First-principles data

Crystal; Symmetry; Case; experimental value; Functional; Volume [Å³/atom]
O7 Ti2 Tl2; Fd-3m, no. 227; -; -; HSE; 11.6
Cu1 Ni1 O3 Zn1; C2, no. 5; -; -; r²SCAN+U; 9.6
Mg2CuSn; F-43m; -; -; r²SCAN+rVV10; 18.9
Be1 Fe6 Si1; P-6m2, no. 187; -; -; r²SCAN; 11.1
(KrF2)(ClF5); P212121; -; -; r²SCAN+rVV10; 15.4
C49 TiGe2; -; -; TiGe2 (Fddd): volume 15.97 Å³/atom (diffraction); r²SCAN; 16.1
Ag1 Si2 Te4; C2, no. 5; spin polarisation off; -; r²SCAN+rVV10; 29.4
Al1 Cu5 O3 S1; P1, no. 1; -; -; r²SCAN+rVV10; 12.1
F9 Ge2 Ti1; P-1, no. 2; -; -; r²SCAN; 17.0
Cr2 Ge1; P-3m1, no. 164; -; -; r²SCAN; 14.7
Pd1 Se1; R-3m, no. 166; -; Pd1 Se1 (P42/mbc): volume 19.50 Å³/atom (153 K, diffraction); r²SCAN+rVV10; 19.3
Cr1 Na1 Te2; P-3m1, no. 164; -; -; r²SCAN; 26.4
As1 Co2 O5; C2/c, no. 15; -; -; r²SCAN+U; 11.6
BiAlSe2F4; P21/c; -; -; r²SCAN+rVV10; 17.2
Ge1 Mn2 O6 W1; P2_1/c, no. 14; -; -; r²SCAN+U; 10.4
Ca1 Cu1 O2; I4_1/amd, no. 141; -; -; r²SCAN+U; 11.3
Cs1 Nd1 Te4; P4/nbm, no. 125; -; -; r²SCAN+rVV10; 38.2
Ag1 Br4 Fe1; P-42c, no. 112; -; -; r²SCAN+U+rVV10; 31.3
Ba2 Bi1 Ge2; P2_1/c, no. 14; -; -; r²SCAN; 37.4
Be1 Cu2 O4; Fd-3m, no. 227; -; -; r²SCAN; 8.7
BaMnTaN3; P21/c; -; -; r²SCAN; 16.1
As2 Ge2 Te5; P-3m1, no. 164; -; -; r²SCAN+D4; 28.6
Os1 Re2 Zn1 Zr2; Cmcm, no. 63; -; -; r²SCAN; 16.9
spinel ZnIn2O4; Fd-3m; -; -; r²SCAN; 12.7